Computed values

compound & symmetry & system & functional & remark & result & observed \\
\hline
C3 Ge2 Si5 & I$\bar{4}$m2 & (001) in-plane biaxial strain of +0.8% & DFT-r2SCAN & without LO-TO splitting & highest zone-center phonon frequency 705 cm⁻¹ & - \\
Ag1 Al1 S4 Zn2 & I$\bar{4}$2m & lattice fixed to that of NaZn$_2$AlS$_4$ & DFT-HSE06 & - & calculated smallest direct gap 2.904 eV & - \\
F6 Rh1 Y1 & R$\bar{3}$ & - & DFT-r2SCAN & - & bulk modulus 17 GPa & - \\
Be2 Mg1 S3 & Cc & - & r2SCAN+D4 & - & mean electronic relative permittivity 4.551; long-wavelength refractive index (mean over directions) 2.133 & - \\
La1 Ru2 Sn2 Y1 & P4mm & - & MACE-MPA-0 (machine-learned potential) & - & formation energy -0.53 eV per atom & - \\
Al2 Co1 Cu1 Ni1 & P3m1 & [0001]–[1$\bar{1}$00] shear strain: +4.5% & EAM (force field) & - & energy relative to the unstrained cell 2.082 meV/atom; shear stress 1.000 GPa & - \\
Ge1 Ir1 Mg1 Sc1 & F$\bar{4}$3m & - & DFT-PBEsol & doubtful & mean electron effective mass 0.24 electron masses & - \\
C1 Cs1 F1 O3 Sn1 & P$\bar{6}$m2 & - & DFT-PBEsol & - & mean electron effective mass 0.55 electron masses & - \\
Al4 As1 N2 P1 & Pmm2 & - & TM & - & formation energy -0.63 eV per atom & - \\
C4 Si1 Ti1 V2 & P3m1 & lattice fixed to that of TiMo$_2$SiC$_4$ & DFT-HSE06 & - & calculated band gap 0.00 eV & - \\
Ga1 Pd1 Rh1 Zn1 & F$\bar{4}$3m & - & r2SCAN+rVV10 & - & volume 13.6 Å³ per atom & - \\
Cu1 La1 O3 & R$\bar{3}$c & (10$\bar{1}$0) in-plane biaxial strain of -1.5% & DFT-r2SCAN & - & volume 11.3 Å³ per atom & unstrained Cu1 La1 O3 (R-3c): volume = 11.54 Å³/atom (diffraction) \\
Hg1 S6 Se1 Zn6 & R3m & - & DFT-r2SCAN & - & hole mass (harmonic mean over directions) 0.543 m_e & - \\
Hf2 Mg3 Ni6 Zr1 & Immm & - & HISS & - & volume 14.7 Å³ per atom & - \\
As2 Ba1 Ca2 O1 Sr1 & I4mm & lattice fixed to that of BaSrCa$_2$Sb$_2$O & DFT-PBEsol & without LO-TO splitting & highest zone-center phonon frequency 299 cm⁻¹ & - \\
Zr4CP3 & Pm-3m & - & DFT (LDA) & doubtful: it includes the strain energy of another functional's geometry & energy of mixing from ZrC and ZrP in the Fm-3m structure 173.8 meV/atom & - \\
quartz (SiO$_2$) & P3$_2$21 & [1$\bar{1}$00]–[0001] shear strain: +6.75% & rigid-ion Morse (force field) & without LO-TO splitting & highest zone-center phonon frequency 1074 cm⁻¹ & unstrained SiO2 (P3221): highest zone-centre phonon = 1157 cm⁻¹ (1.5 K, infrared reflectivity fit) \\
Al2 Co1 & P$\bar{6}$2m & - & DFT-HSE06 & - & density of states within about 0.2 eV of the Fermi level 0.236 states/eV per atom & - \\
CsAcSe2 & P63/mmc & +0.8% biaxial strain in the (11-20) plane & optB86b-vdW & - & volume 38.2 Å³ per atom & - \\
Ag1 La1 Y1 & Cmcm & - & DFT-HSE06 & - & density of states within about 0.2 eV of the Fermi level 0.876 states/eV per atom & - \\
Ba3 O2 Se1 & P$\bar{3}$m1 & - & DFT-HSE06 & - & volume 25.4 Å³ per atom & - \\
Rh2 W1 & Cmcm & - & MS2 & - & density of states within about 0.2 eV of the Fermi level 0.804 states/eV per atom & - \\
BaSrGa2Sn2 & P4mm & - & r2SCAN+SOC & - & volume 30.9 Å³ per atom & - \\
A7 Sb & - & - & DFT-HSE06 & - & volume 31.2 Å³ per atom & volume = 30.14 Å³/atom (diffraction) \\
BaLuO6I & P312 & - & DFT-r2SCAN & - & lattice constant a 5.549 Å; lattice constant c 5.579 Å; density 5.973 g/cm³; mean distance to the nearest neighbour 2.017 Å & - \\
Ag1 Cu2 In1 Se4 & I$\bar{4}$2m & - & DFT-HSE06 & - & calculated band gap 0.00 eV & - \\
C1 In2 O1 & I$\bar{4}$2d & - & DFT-r2SCAN & - & lowest optical phonon at the zone centre (negative if imaginary) 101.3 cm⁻¹ & - \\
Mg4ZnS5 & I4/m & - & r2SCAN+D3(BJ) & - & volume 17.0 Å³ per atom & - \\
Mg2HfZr7Zn2 & I4mm & - & MACE-MPA-0 (machine-learned potential) & - & lowest optical phonon at the zone centre (negative if imaginary) 67.42 cm⁻¹ & - \\
Ge1 O8 Si2 Sn1 & C2/m & - & r2SCAN+rVV10 & - & mean electron effective mass 0.33 electron masses & - \\
O4 Sn1 Sr2 & Cmce & under 5 GPa pressure & DFT-HSE06 & - & calculated band gap 5.03 eV & O4 Sn1 Sr2 (Cmce) at ambient pressure: optical gap = 4.6 eV (roughly, at an unstated temperature, by optical absorption) \\
C3 N1 Ti4 & Cmmm & - & DFT-HSE06 & - & density of states within about 0.2 eV of the Fermi level 0.161 states/eV per atom & - \\